Simulation summary

GGA-PBEsol gives In substituting for Ti in δ′-Ti2N (space group I41/amd) (1 in 20) an electronic DOS in a window of about ±0.4 eV centered on the Fermi energy of 0.528 states/eV per atom.
r2SCAN+rVV10 predicts that Mn3WO6 (space group R-3) (remark: not the ground state) has a largest single-site spin moment (m_max) of 4.250 μB. In the lab, Mn3WO6 (Ni3TeO6-type, R3) shows an ordered moment of 4.4 μB (for Mn, 5 K, neutron powder diffraction).
HSE gives a neutral selenium vacancy (V(Se)) (4-fold site) in PbCdZn6Se8 (space group P-42m) (32-atom cell, from the pure elements) (remark: doubtful: it includes the strain energy of another functional's geometry) a defect formation enthalpy ΔHf of 3.07 eV.
GGA-PBEsol gives a (111)-oriented PuGe3 surface (space group Pm-3m) (9.7 Å film) (remark: not the ground state) a net spin moment of 1.31 μB/atom.
DD-r2SCANH gives N substituting for O in NiTiO3 (space group R3c) (1 in 24) (remark: not the ground state) a calculated highest occupied to lowest unoccupied eigenvalue gap of 1.446 eV, a total spin moment per cell of 15 μB and a largest single-site spin moment (m_max) of 1.710 μB.
HSE gives neutral indium on the gallium site (In(Ga)) in In2Ga2S3Se3 (space group C2) (30-atom cell) a calculated widest band gap in the vicinity of the Fermi level of 0.610 eV and a calculated highest occupied to lowest unoccupied eigenvalue gap of 0.610 eV.
SevenNet-l3i5 (machine-learned potential) gives a neutral nickel vacancy (V(Ni)) in Mo2CoNi (space group I4/mmm) (32-atom cell, from the pure elements) a defect formation enthalpy ΔHf of 1.88 eV.
r2SCAN+rVV10 gives a substitutional arsenic impurity at the silver site (As(Ag)) in chalcopyrite silver indium disulfide (1 in 8) a calculated widest band gap in the vicinity of the Fermi level of 0.610 eV and a calculated highest occupied to lowest unoccupied eigenvalue gap of 0.064 eV. When undoped AgInS2 (chalcopyrite, I-42d) is measured, the band gap is 1.9 eV (direct, at unspecified low temperature, electroreflectance).
LDA gives a (101)-oriented slab of Sc5Pd4Al (about 10 Å thick ({510} on the underlying cubic axes)) a work function Φ of 3.48 eV.
PET-MAD-S 1.6 (machine-learned potential) predicts that a neutral aluminum vacancy (V(Al)) (next to 10 Al and 2 Cu) in CuAl7 (space group P1) (32-atom cell, Al-rich) has a defect formation enthalpy ΔHf of 0.76 eV.
HSE predicts that NbIr5 (space group P2/m) has a calculated band gap of 0.00 eV.
LDA gives a (010)-oriented Zr2TiC2 surface (space group C2/m) (7.0 Å film) (remark: doubtful: it includes the strain energy of another functional's geometry) a surface energy per unit area of 2.03 J/m^2.
LDA gives a substitutional tellurium impurity at the bromine site (Te(Br)) in HPbSeBr (space group C2/m) (1 in 6) (remark: doubtful: it includes the strain energy of another functional's geometry) a substitution energy E_sub of 2.38 eV.
HSE gives neutral selenium on the sulfur site (Se(S)) in a sheet of In3GaSe3S (32-atom cell) (remark: doubtful) an electron affinity (EA) of 4.14 eV.
HSE gives LaNdAl2O2Se4 (space group Cm) a largest single-site spin moment (m_max) of 2.843 μB.
HSE gives a (010)-oriented Cs2BaSn2S4 surface (space group C2/m) (8.3 Å film) an electron affinity (EA) of 1.69 eV.